{"compound": "InGaAl2Sb4", "space_group": "P-4m2", "system": "+1% strain applied along the [110] axis", "method": "HSE06@PBE", "calculated E_g^dir [eV]": 0.867}
{"compound": "Sc2S2Se", "space_group": "I-4m2", "system": "pressurized to 1.5 GPa", "method": "PW91", "calculated E_g^dir [eV]": 0.616}
{"compound": "InGaN2", "space_group": "P3m1", "experiment": "In0.5Ga0.5N (alloy, wurtzite, P63mc): band gap 1.75 eV (film, 295 K, optical absorption)", "method": "DFT-HSE06", "calculated E_g^dir [eV]": 1.261}
{"compound": "BaBiS2F", "space_group": "P4/nmm", "method": "LDA (VWN)", "calculated E_g^dir [eV]": 0.854}